Co2SiP4O14 (C2/c, No. 15) was studied in HSE, where its computed band gap Eg equals 4.92 eV. Ti5YSr4O15 (C2/m, No. 12) was studied in HSE, where its computed band gap Eg equals 0.00 eV. Within HSE, cesium hexabromobismuthate(III) (P4_2/m, No. 84) is found to have a computed band gap Eg of 4.23 eV. Within HSE, NpGaAcO6 (P312, No. 149) is found to have a computed band gap Eg of 3.60 eV. MoNb2O8 (P1, No. 1) was studied in GW (G₀W₀@r2SCAN), where its computed band gap Eg equals 3.67 eV. TiAu3KSe4 (P-43m, No. 215) was studied in HSE, where its computed band gap Eg equals 0.90 eV. In2Sc2Rb2O7 (P-31m, No. 162) was studied in r²SCAN, where its computed band gap Eg equals 3.23 eV. K2PaIr3O12 (C2) was studied in HSE, where its computed band gap Eg equals 0.58 eV. Pt6RhTa2 (C2/m, No. 12) was studied in r²SCAN, where its computed band gap Eg equals 0.00 eV. RhNiF6 (Fm-3m, No. 225) was studied in HSE, where its computed band gap Eg equals 1.98 eV. Within HSE, Pu2BaRb2O7 (I4/mmm, No. 139) is found to have a computed band gap Eg of 2.50 eV. Within HSE, zinc thiogallate (P-42m, No. 111) is found to have a computed band gap Eg of 3.18 eV. C16H32N6NiO14 (P-1, No. 2) was studied in HSE, where its computed band gap Eg equals 4.21 eV. InMn4Hf5 (P4/mmm, No. 123) was studied in r²SCAN, where its computed band gap Eg equals 0.00 eV. SrCrSeO6 (C2) was studied in GW (G₀W₀@r2SCAN), where its computed band gap Eg equals 2.36 eV. Sn2Pt7YP2 (I4/mmm, No. 139) was studied in r²SCAN, where its computed band gap Eg equals 0.00 eV. Within HSE, UY3Na4Te8 (R-3m, No. 166) is found to have a computed band gap Eg of 1.30 eV. Within r²SCAN, Al4Ru5Hf (P4/mmm, No. 123) is found to have a computed band gap Eg of 0.00 eV. Within HSE, C12H12CrO6 (R3c, No. 161) is found to have a computed band gap Eg of 4.58 eV. Within HSE, PbS3 (P2_1/m, No. 11) is found to have a computed band gap Eg of 0.59 eV. Within HSE, Sc2SiSe (Cmcm, No. 63) is found to have a computed band gap Eg of 0.00 eV. Within HSE, Tm2TbTl3Se6 (C2/m, No. 12) (remark: 4f levels left out) is found to have a computed band gap Eg of 1.64 eV. Within HSE, Co2Na2B12O21 (C2/c, No. 15) is found to have a computed band gap Eg of 4.86 eV. AuNi4 (I4/m, No. 87) was studied in r²SCAN, where its computed band gap Eg equals 0.00 eV. Within HSE, YSc2NpO8 (Cmmm) is found to have a computed band gap Eg of 2.64 eV. Zr2BrCl3 (P-6m2, No. 187) was studied in HSE, where its computed band gap Eg equals 1.01 eV. lanthanum gallate (P4/mbm, No. 127) was studied in HSE, where its computed band gap Eg equals 4.72 eV. In the lab, LaGaO3 (orthorhombic perovskite, Pnma) shows a band gap of 4.4 eV. Bi2Ac5O10Cl (C2/m, No. 12) was studied in HSE, where its computed band gap Eg equals 3.90 eV. CuCdF4 (I4/mcm) was studied in HSE, where its computed band gap Eg equals 5.46 eV. Cr2V4O13 (P21/c) was studied in HSE, where its computed band gap Eg equals 3.42 eV. As measured, Cr2V4O13 (P21/c) has a band gap of 2.52 eV (film, UV-vis spectroscopy). KBiNH3 (Cm, No. 8) was studied in HSE, where its computed band gap Eg equals 0.00 eV. Within HSE, K4BrCl3 (Cmmm, No. 65) is found to have a computed band gap Eg of 6.09 eV.